First-principles data

calcium thorium copper silicide CaTh2Cu3Si3 (P-6m2) by r2SCAN meta-GGA => cell volume per atom 20.1 Å3/atom
Zr-Ir-Al compound ZrIr5Al2 (P4/mmm) by r2SCAN meta-GGA => net spin moment 0.00 μ_B/atom
hafnium zirconium oxide HfZrO2 (P-6) by r2SCAN meta-GGA => cell volume per atom 12.6 Å3/atom
orthorhombic sodium borofluoride by r2SCAN meta-GGA => cell volume per atom 11.5 Å3/atom [experiment: volume = 12.11 Å³/atom (diffraction)]
Ir-Ga compound IrGa (P213) by r2SCAN meta-GGA => density ρ 15.15 g/cm³, E_compound − E_competing phases 20 meV atom⁻¹, cohesive energy of the solid 5.40 eV atom⁻¹, density of states at the Fermi level 0.32 per eV per atom
CsZnScTe3 (Cmcm) by HSE06 hybrid DFT => calculated E_gap 1.73 eV
potassium beryllium sulfide K2Be3S4 (P-4m2), P atom occupying a S lattice site by r2SCAN+rVV10, against HSE06's band edges => dopant acceptor level above the valence band maximum 1.20 eV, energy separation between the deepest defect level and the nearest band edge 1.20 eV
zirconium platinum gallium antimonide Zr2Pt2GaSb (I-42d) by r2SCAN meta-GGA => cell volume per atom 20.7 Å3/atom
0.5 µm thick In4AsP3 layer with a doping concentration of 5 × 10¹⁶ cm⁻³ by PBE phonon scattering with HSE06-matched bands in an energy-diffusion equation => electron drift velocity at breakdown 0.499 10⁷ cm/s
cotunnite-type plumbous bromide (Pnma) by HSE06 hybrid DFT => calculated E_g (direct) 4.18 eV [experiment: optical gap = 3.93 eV (8 K, two-photon excitation spectroscopy)]
GaN: GaN with 1 C added and 2 N removed, in charge state −1, structure 9bb07c by r2SCAN meta-GGA => total energy change from the initial state -5.00 eV
Sc-Zr-Pt compound ScZrPt (Fmmm) by r2SCAN meta-GGA => density ρ 8.92 g/cm³, E_compound − E_competing phases 94 meV atom⁻¹, cohesive energy of the solid 5.98 eV atom⁻¹, density of states at the Fermi level 0.65 per eV per atom